Calculated properties

[DFT (LDA)] cubic Mn1 Ni6 Sn1 [Fm-3m]: net spin moment = 0.55 Bohr magnetons per atom
[optB88-vdW] tetragonal As1 Ge3 La2 Pd4 [P4mm], neutral As antisite on the Ge site (AsGe) (site 3 of 3), vs. pure elements, 30 atoms/cell (remark: doubtful: it includes the strain energy of another functional's geometry): ΔEf = -0.10 eV
[DFT-HSE06] tetragonal Ge1 Ni2 Pt2 Si1 [P4mm], neutral Ni antisite on the Pt site (NiPt) (next to 1 Ge, 4 Ni, 4 Pt and 4 Si), vs. pure elements, 24 atoms/cell (remark: doubtful: it includes the strain energy of another functional's geometry): ΔEf = 0.80 eV
[vdW-DF2] Ga2AlPAs2 [C2], Ge substituting for Ga (next to 3 As and 1 P), 1 in 12 (remark: doubtful: it includes the strain energy of another functional's geometry): energy of substitution = 1.25 eV
[DFT-HSE06] CuAl8, (100) film, about 8 Å thick ({110} on the underlying cubic axes), with Ga for the outermost Al (remark: doubtful): density of electronic states g(E) within roughly 0.2 eV on either side of the Fermi level = 0.281 states/eV per atom
[DFT-HSE06] orthorhombic Ge4 Hf1 La2 Pt3 [C222]: density of electronic states g(E) within roughly 0.4 eV on either side of the Fermi level = 0.294 states/eV per atom
[PET-OMat-S+D3(BJ) (machine-learned potential)] tetragonal Be1 Os1 Si1 [I4mm]: volume = 11.2 Å³ per atom
[rev-vdW-DF2] V3GaN [Cmcm], neutral Ga-on-V antisite (site 2 of 2), 30-atom cell, from the pure elements (remark: doubtful: it includes the strain energy of another functional's geometry): ΔEf = 2.19 eV
[optB86b-vdW] tetragonal Ag1 Al5 Ni4(101) slab [P4/mmm], 11.3 Å thick: work function = 4.50 eV
[AM05] MoNi2Si3 [Pmc21]: density of electronic states g(E) within roughly 0.4 eV on either side of the Fermi level = 0.266 states/eV per atom
[MS-PBEl] tetragonal Mo2 Nd1 O8 Tl1 [P4/nnc] (remark: doubtful: it includes the strain energy of another functional's geometry): E_f = -2.18 eV per atom
[r2SCAN+SOC] trigonal La1 Ni1 Pt4 [P-31m], neutral La vacancy defect (VLa) (next to 18 Pt), cell size N_atoms = 36: density of electronic states g(E) within roughly 0.4 eV on either side of the Fermi level = 0.756 states/eV per atom
[DFT-HSE06] tetragonal Au1 Ca4 Zn1 [P4/mmm], neutral Ar interstitial (Ar_i), cell size N_atoms = 24: density of electronic states g(E) within roughly 0.4 eV on either side of the Fermi level = 0.592 states/eV per atom
[MS1] orthorhombic Cl10 K4 O1 Re2 [Fmmm], Al replacing Re (AlRe), 1/4 substitution (remark: not the ground state): cell spin magnetic moment = 2 μB, highest spin moment of any atom = 0.856 μB
[LAK] orthorhombic C2 N1 Zr4 [Cmmm]: density of electronic states g(E) within roughly 0.4 eV on either side of the Fermi level = 0.303 states/eV per atom
[DFT-HSE06] chalcopyrite MgSiP2: calculated largest energy gap near the Fermi level = 2.022 eV, calculated electronic gap between occupied and empty levels = 2.022 eV [expt.: band gap = 2.34 eV (chalcopyrite, UV-vis-NIR transmittance)]
[WC] Zr2Pt2SiGe [Pmn21] (remark: doubtful: it includes the strain energy of another functional's geometry): ΔH_mix relative to ZrPtSi (Pnma) and ZrPtGe (Pnma) = -0.825 meV per atom
[DFT-r2SCAN] tetragonal Rh2 Sr1 Zn2(100) slab [I4/mmm], 8.5 Å thick: density of electronic states g(E) within roughly 0.2 eV on either side of the Fermi level = 0.507 states/eV per atom
[DFT-HSE06] monoclinic In2 Mg3 O8 Sn1 [Cm], neutral Mg vacancy defect (VMg) (site 1 of 3), cell size N_atoms = 28: mean radial displacement of the defect's first coordination shell (positive outward) = 0.158 Å, largest displacement of a host atom = 0.236 Å
[BLYP] tetragonal ordered Sr0.8Ca0.2S(100) slab [I4/mmm], 6.3 Å thick (remark: doubtful: it includes the strain energy of another functional's geometry): surface formation energy = 0.78 J m⁻²
[DFT-HSE06] cubic Au1 Cu4 Sn1 [F-43m]: density of electronic states g(E) within roughly 0.4 eV on either side of the Fermi level = 0.323 states/eV per atom
[PBEsol+DMFT] Cd4MnS5 [I-4], P substituting for S (next to 3 Cd and 1 Mn), 1 in 15: maximum dynamically screened moment of a d shell in the paramagnetic state = 4.795 μB, max. instantaneous d moment = 4.816 μB
[SG4] tetragonal Ta8 V1 [I4/mmm], Sc replacing Ta (Sc_Ta) (14-fold site), 1/24 substitution (remark: doubtful: it includes the strain energy of another functional's geometry): energy of substitution = 0.80 eV
[DFT-r2SCAN] Han purple (BaCuSi2O6) [I4/mmm], neutral H interstitial (H_i), vs. pure elements, 40 atoms/cell: ΔEf = 1.72 eV